Benchmark for RbCuTeS3 (P21/c)

Band gap. Calculations give 1.17 eV with r2SCAN+rVV10. Measurements give 1.95 eV.